- K4(H2P2O7)2·H2O (C2/c): r²SCAN calculated E_gap 6.01 eV
- MnSnS4 (P2/m): HSE calculated E_gap 0.83 eV
- PdSe2 (P2_1/c): HSE calculated E_gap 1.04 eV; vs experimental value: PdSe2 (layered pentagonal, Pbca): band gap 0.5 eV (optical transmission and reflection)
- NiPd (C2/m): HSE calculated E_gap 0.00 eV
- Rb3Dy2HoS6 (C2/m): HSE (remark: 4f levels left out) calculated E_gap 3.19 eV
- BaEr4Si5O17 (P2_1/m): HSE (remark: 4f levels left out) calculated E_gap 6.65 eV
- Pd5Au2Te (I4/mmm): r²SCAN calculated E_gap 0.00 eV
- La6AmO12 (R-3): r²SCAN calculated E_gap 0.64 eV
- Ba2CaOs3O12 (C2): HSE calculated E_gap 1.37 eV
- Ra3CdTa2O9 (P-3m1): HSE calculated E_gap 5.16 eV
- CdPtF6 (R-3): GW (G0W0 from r²SCAN) calculated E_gap 5.91 eV
- K2SiH2F4 (C2/m): HSE calculated E_gap 8.19 eV